Calculations on awaruite (FeNi$_3$) with PBE yield a volume per atom of 11.1 Å^3/atom. Measurements on FeNi3 (Pm-3m) find a volume of 11.14 Å³/atom (diffraction).